{"formula": "tetragonal IrMn", "sg": "#123", "xc": "WC", "magnetic moment [Bohr magnetons per atom]": 0.00}
{"formula": "FeCo3Ni3", "sg": "P63/m", "case": "-3.6% biaxial strain in the (0001) plane", "xc": "mTASK", "magnetic moment [Bohr magnetons per atom]": 1.48}
{"formula": "orthorhombic Fe3SnY3", "sg": "#63", "xc": "r²SCAN", "magnetic moment [Bohr magnetons per atom]": 0.83}
{"formula": "orthorhombic KNp2Te6", "sg": "#71", "xc": "DFT-LDA", "magnetic moment [Bohr magnetons per atom]": 0.72}
{"formula": "monoclinic Fe4Ge4ScSr", "sg": "#12", "xc": "GGA-PBEsol", "magnetic moment [Bohr magnetons per atom]": 0.44}
{"formula": "rhombohedral GdKS2", "sg": "#166", "xc": "revPBE0", "magnetic moment [Bohr magnetons per atom]": 1.75}
{"formula": "AlB2Fe2 MAB phase", "case": "+3.6% uniaxial strain parallel to [100]", "xc": "HSE", "magnetic moment [Bohr magnetons per atom]": 0.64, "measured": "unstrained AlB2Fe2 (orthorhombic AlB2Fe2 type, Cmmm): saturation moment per atom 0.5 μB (powder, SQUID magnetometry)"}
{"formula": "tetragonal AgCo2Ti", "sg": "#123", "xc": "LAK", "remark": "doubtful", "magnetic moment [Bohr magnetons per atom]": 0.34}
{"formula": "cubic CoSn", "sg": "#221", "xc": "r2SCAN-L", "magnetic moment [Bohr magnetons per atom]": 0.46}
{"formula": "Ni", "sg": "Fm-3m", "xc": "GGA-PBEsol", "magnetic moment [Bohr magnetons per atom]": 0.62, "measured": "saturation moment per atom 0.61 μB (fcc, 0 K)"}
{"formula": "cubic BEr3Pb", "sg": "#221", "xc": "GGA-PBEsol", "magnetic moment [Bohr magnetons per atom]": 1.64}
{"formula": "cubic Ba2BiDyO6", "sg": "#225", "case": "under 8 GPa", "xc": "GGA-PBEsol", "magnetic moment [Bohr magnetons per atom]": 0.50}
{"formula": "monoclinic NbTaTe8VW", "sg": "#8", "case": "+3% biaxial strain parallel to (100)", "xc": "r²SCAN", "remark": "doubtful", "magnetic moment [Bohr magnetons per atom]": 0.20}
{"formula": "IrCo5Ni", "sg": "Cmmm", "case": "+1% biaxial strain in the (100) plane", "xc": "GGA-PBEsol", "magnetic moment [Bohr magnetons per atom]": 1.18}
{"formula": "rhombohedral Hf2IrMn3", "sg": "#166", "case": "120° spin structure", "xc": "GGA-PBEsol", "magnetic moment [Bohr magnetons per atom]": 0.00}
{"formula": "hexagonal GdPd2Rh3", "sg": "#182", "xc": "PBE+U", "magnetic moment [Bohr magnetons per atom]": 1.14}
{"formula": "rhombohedral Fe4Ga3Zn", "sg": "#166", "case": "-2.4% uniaxial strain parallel to [1-100]", "xc": "HISS", "magnetic moment [Bohr magnetons per atom]": 1.29}
{"formula": "monoclinic CoFe9Pt2", "sg": "#12", "case": "+4.5% biaxial strain parallel to (001)", "xc": "GGA-PBEsol", "magnetic moment [Bohr magnetons per atom]": 2.29}
{"formula": "trigonal Hg3Mn3S4Te2", "sg": "#156", "case": "constrained to the Zn3Hg3S4Te2 lattice", "xc": "optPBE-vdW", "magnetic moment [Bohr magnetons per atom]": 1.23}
{"formula": "tetragonal diiron phosphide", "sg": "#140", "xc": "AM05", "magnetic moment [Bohr magnetons per atom]": 0.93, "measured": "Fe2P (hexagonal, P-62m): saturation moment per atom 0.98 μB"}
{"formula": "trigonal Ta2Te8VW", "sg": "#156", "xc": "r2SCAN+rVV10", "remark": "doubtful", "magnetic moment [Bohr magnetons per atom]": 0.08}
{"formula": "NaCrTe2", "sg": "P-3m1", "xc": "GGA-PBEsol", "magnetic moment [Bohr magnetons per atom]": 0.75, "measured": "saturation moment per atom 0.65 μB (single crystal, in a saturating field, 2 K, SQUID magnetometry)"}
{"formula": "trigonal CoIrRu", "sg": "#156", "case": "under 8 GPa", "xc": "GGA-PBEsol", "magnetic moment [Bohr magnetons per atom]": 0.47}
{"formula": "orthorhombic Cs2NiRh2S4", "sg": "#69", "xc": "HSE", "magnetic moment [Bohr magnetons per atom]": 0.22}
{"formula": "trigonal Ba2CoO2S2Zn", "sg": "#156", "xc": "HSE", "magnetic moment [Bohr magnetons per atom]": 0.38}
{"formula": "Gd2O2Te", "sg": "I4/mmm", "xc": "PBEsol+U", "magnetic moment [Bohr magnetons per atom]": 2.80}
{"formula": "orthorhombic uranium dibismuthide", "sg": "#62", "xc": "AM05", "magnetic moment [Bohr magnetons per atom]": 0.73}
{"formula": "orthorhombic Fe3Ni2Pd2Pt", "sg": "#38", "case": "+1% biaxial strain parallel to (010)", "xc": "EV93", "magnetic moment [Bohr magnetons per atom]": 1.38}
{"formula": "orthorhombic Co3MnNi3V", "sg": "#38", "xc": "GGA-PBEsol", "magnetic moment [Bohr magnetons per atom]": 0.71}
{"formula": "rhombohedral AlCo4Mn2Si", "sg": "#166", "xc": "r²SCAN", "magnetic moment [Bohr magnetons per atom]": 1.13}
{"formula": "hexagonal Co3SiU2", "sg": "#194", "case": "+3.6% biaxial strain parallel to (0001)", "xc": "r²SCAN", "magnetic moment [Bohr magnetons per atom]": 0.45}
{"formula": "orthorhombic Co2FePd3", "sg": "#25", "case": "ε = -1.5% along [001], all other strain components zero", "xc": "AM05", "magnetic moment [Bohr magnetons per atom]": 1.23}